When orthorhombic Sc6Zn5Si (space group Cmmm) is calculated with r2SCAN+D3(BJ), the calculated electronic band gap is 0.00 eV. We ran HSE06 on a (100)-oriented surface of triclinic BaCu8P4 (space group P-1) (15.1 Å thick) and found that its calculated electronic band gap is 0.00 eV. We ran MS0 on the (100) surface of VWMoGe6 (space group Fmm2) (9.3 Å film) and found that its calculated electronic band gap is 0.00 eV. We ran LDA on a (110)-oriented surface of tetragonal MgY2Sc (space group P4/mmm) (9.9 Å thick) and found that its calculated electronic band gap is 0.00 eV. When Au6InBi5 (space group R32) is calculated with HSEsol, the calculated electronic band gap is 0.00 eV. When the (10-10) surface of TiPd2In (space group P63/mmc) (11.4 Å film) is calculated with r²SCAN, the calculated electronic band gap is 0.00 eV. We ran HSE06 on a (001)-oriented surface of orthorhombic InI2 (indium(II) iodide) (space group Pnna) (11.0 Å thick) and found that its calculated electronic band gap is 3.00 eV. When tetragonal GaMoO4F (space group P4/nmm) is calculated with r²SCAN, the calculated electronic band gap is 3.41 eV. When a (110)-oriented surface of monoclinic FePdNi4 (space group C2/m) (6.4 Å thick) is calculated with PBEsol, the calculated electronic band gap is 0.00 eV. We ran rMS-RPBEl on the (110) surface of ZnAl3 (space group P4/mmm) (10.0 Å film) and found that its calculated electronic band gap is 0.00 eV. When the (10-10) surface of HfNiAuAl (space group P-3m1) (11.0 Å film) is calculated with TM, the calculated electronic band gap is 0.00 eV. When Ba2BiNbO6 (double perovskite, R-3) is measured, the band gap is 2.8 eV (film, 300 K, UV-vis-NIR absorption). We ran HISS on monoclinic Ba2BiNbO6 (space group C2/m) and found that its calculated electronic band gap is 3.61 eV.